crystal	symmetry	system	functional	remark	result	experiment
InCu7O4	C2/m	-	vdW-DF-cx	-	reciprocal of the direction-averaged inverse hole effective mass 1.387 m_0	-
tetragonal Co6LiZnGa4	I4/mmm, No. 139	-	LDA	-	average DOS within approximately ±0.4 eV of the Fermi level 0.923 states/eV per atom	-
cubic hafnium(IV) silicate	F-43m, No. 216	under uniaxial strain of +2.4% in the [110] direction, other dimensions fixed	PBEsol	without LO-TO splitting	highest optical phonon frequency at Γ 1025 cm⁻¹	unstrained HfSiO4 (I41/amd): highest zone-centre phonon 1018 cm⁻¹ (Raman spectroscopy)
orthorhombic TaV3Pt4	Pmm2, No. 25	-	r2SCAN	-	ρ 15.35 g/cm3; average nearest-neighbor distance 2.579 Å; a-axis length 3.224 Å; unit-cell edge length b 6.435 Å; unit-cell edge length c 5.809 Å; average nearest-neighbor distance at the 14-coordinate Pt site 2.894 Å	-
cubic Cs2RbAsF6	Fm-3m, No. 225	-	evGW@r2SCAN	-	strong optical absorption onset E_onset at 10 μm⁻¹ 7.935 eV; spectral reflectance at 589 nm 4.088 %; RI at 589 nm 1.507; k at 589 nm 0.000; RI at 193 nm 1.651; k at 193 nm 0.000	-
Ga2TeS	P4/mmm	at 3 GPa	r2SCAN	-	calculated electronic band gap 0.00 eV	-
rhombohedral Zr2Mo2CrC5	R3m, No. 160	under uniaxial strain of +2% in the [0001] direction, other dimensions fixed	PBEsol+DMFT	-	maximum dynamically screened moment of a d shell in the paramagnetic state 1.690 μB; largest unscreened (instantaneous) d-shell local moment 2.438 μB	-
tetragonal ZnLuAlS4	I-4, No. 82	-	PBEsol	-	ρ 4.488 g/cm3; average nearest-neighbor distance 2.313 Å; a-axis length 6.135 Å; unit-cell edge length c 7.776 Å; average nearest-neighbor distance at the 3-coordinate S site 2.396 Å	-
monoclinic Cu2GeS3	Cc	-	HSE06	-	calculated electronic band gap 1.44 eV	band gap 1.59 eV (exciton photoluminescence)
rhombohedral AgTlS2	R-3m, No. 166	-	rMS-RPBEl	-	average DOS within approximately ±0.2 eV of the Fermi level 0.465 states/eV per atom; average v_F 4.414 10⁵ m/s	-
tetradymite-type Sb2SeTe2	R-3m, No. 166	-	HSE06+D3	-	calculated lowest direct bandgap 0.270 eV	band gap 0.34 eV (296 K, optical transmission)
tetragonal NbRu5CoAl5	I-4m2, No. 119	9 GPa	PBEsol	-	calculated electronic band gap 0.00 eV	-